r2SCAN+D3(BJ) gives ZrSn2S2Se4 (P3m1) a hole effective mass m_h* harmonically averaged over directions of 0.617 m₀. hybrid DFT (HSE06) gives ScZr2Al (I-4m2) a density of states within about 0.2 eV of the Fermi energy of 0.567 states/eV per atom and an average v_F of 2.594 10⁵ m/s. r2SCAN+SOC gives AuLiF6 (R-3, #148) an atomic volume of 12.1 Å³/atom. PET-OMat-S (machine-learned potential) predicts that LiNbO3-type magnesium metasilicate has a K_0 of 214 GPa. As measured, MgSiO3 (perovskite, Pnma) has a bulk modulus of 260 GPa (isothermal, approximate value). DFT (r2SCAN) gives ScNiAl (P-62m, #189) a heat of formation of -0.65 eV atom⁻¹. r2SCAN+SOC gives Mg2HgSSe2 (P3m1) a hole effective mass m_h* harmonically averaged over directions of 0.289 m₀. PET-OMat-S (machine-learned potential) predicts that CdHg2S3 (Cc) (remark: without LO-TO splitting) has a highest-frequency Γ mode without LO–TO splitting of 274 cm^-1. DFT (r2SCAN) predicts that BeHg3S2Se2 (Fmm2) (-1% biaxial strain in the (001) plane) has a computed band gap E_g of 0.51 eV. r2SCAN+SOC predicts that TiTaGe (P4/nmm) has a density of states within about 0.2 eV of the Fermi energy of 0.497 states/eV per atom. TM gives Sr3OSe2 (P-3m1, #164) a heat of formation of -2.24 eV atom⁻¹. DFT (PBEsol) predicts that HfZrNi4Cu6 (Immm, #71) has a density of states within about 0.4 eV of the Fermi energy of 0.583 states/eV per atom, a Voigt–Reuss–Hill shear modulus of 77.65 GPa, an isotropic Young's modulus in the Voigt–Reuss–Hill (VRH) scheme of 203.5 GPa, a highest phonon frequency at q = 0 for the cell used in the calculation of 374.1 cm^-1, an energy of mixing ΔE_mix (reference states: ZrNi2Cu3 and HfNi2Cu3, both in space group P6/mmm) of 0.218 meV atom⁻¹ and a Poisson's ratio (Voigt–Reuss–Hill average) of 0.310. PET-OMAD-S (machine-learned potential) gives zircon-type hafnium orthosilicate (remark: without LO-TO splitting) a highest-frequency Γ mode without LO–TO splitting of 1001 cm^-1. As measured, HfSiO4 (I41/amd) has a highest zone-centre phonon of 1018 cm⁻¹ (Raman spectroscopy). DFT (r2SCAN) gives Cs2Y2S3Te (P3m1, #156) a static dielectric constant κ of 11.9. r2SCAN+rVV10 predicts that CdSn3O4 (Pmm2, #25) has a computed band gap E_g of 0.00 eV. DFT (PBEsol) predicts that Li2TeBr4I2 (I4/m, #87) (remark: without LO-TO splitting) has a highest-frequency Γ mode without LO–TO splitting of 230 cm^-1. TM gives AlB4N5 (I-4, #82) (ε_biax = +4.5% in the (001) plane) an atomic volume of 7.1 Å³/atom. hybrid DFT (HSE06) predicts that HfCu3S4 (P-43m) has a density of states within about 0.2 eV of the Fermi energy of 0.891 states/eV per atom. DFT (PBEsol) gives TiTaNb4N6 (P-6m2, #187) a K_0 of 337 GPa. RPA@r2SCAN predicts that KRhS2 (P-3m1, #164) has a heat of formation of -0.96 eV atom⁻¹. HISS gives TiMnRhPb (F-43m, #216) a wavenumber of the lowest-lying optical phonon at the Brillouin zone centre (negative if imaginary) of 189.2 cm^-1. SevenNet-l3i5 (machine-learned potential) predicts that Cu2AlSi (Fm-3m) has a wavenumber of the lowest-lying optical phonon at the Brillouin zone centre (negative if imaginary) of 94.38 cm^-1. DFT (PBEsol) gives SrBeSbH (P3m1, #156) a static dielectric constant κ of 14.0. DFT (r2SCAN) gives CsZn4P3 (R-3m, #166) a heat of formation of -0.38 eV atom⁻¹. MACE-MPA-0 (machine-learned potential) gives Nb3Ti2Mo4 (P-3m1, #164) an elastic stiffness coefficient c44 of 82.70 GPa, a Poisson's ratio (Voigt–Reuss–Hill average) of 0.380, a v_L (polycrystal) of 5.527 km/s, an isotropic aggregate V_S of 2.430 km/s and a Debye temperature from elastic constants of 319.4 K. DFT (LDA) predicts that SnCuGe (F-43m, #216) (remark: without LO-TO splitting) has a highest-frequency Γ mode without LO–TO splitting of 157 cm^-1. optB86b-vdW predicts that BeHg4STe4 (Imm2, #44) (remark: doubtful: it includes the strain energy of another functional's geometry) has a heat of formation of -0.12 eV atom⁻¹. optB86b-vdW gives Sr3CaPb2Sn2O12 (P1) (remark: doubtful: it includes the strain energy of another functional's geometry) a heat of formation of -2.24 eV atom⁻¹. DFT (PBEsol) gives NaGeNO (Pmmn) a computed band gap E_g of 1.36 eV. DFT (LDA) gives cubic zinc telluride (+2.25% [001]/[110] shear strain) an E_strain of 1.509 meV atom⁻¹ and a shear component of the stress tensor of 0.789 GPa. DFT (r2SCAN) predicts that Hf3VSi2 (Cmmm, #65) has an atomic volume of 17.2 Å³/atom. hybrid DFT (HSE06) gives K6Au2IBr3 (C2, #5) a computed band gap E_g of 3.86 eV. PET-OMAD-S (machine-learned potential) gives monoclinic AlNbO4 (C2/m) a Voigt–Reuss–Hill shear modulus of 76.80 GPa, an isotropic Young's modulus in the Voigt–Reuss–Hill (VRH) scheme of 201.5 GPa, a Poisson's ratio (Voigt–Reuss–Hill average) of 0.312, a v_L (polycrystal) of 8.064 km/s, an isotropic aggregate V_S of 4.215 km/s and a Debye temperature from elastic constants of 617.1 K.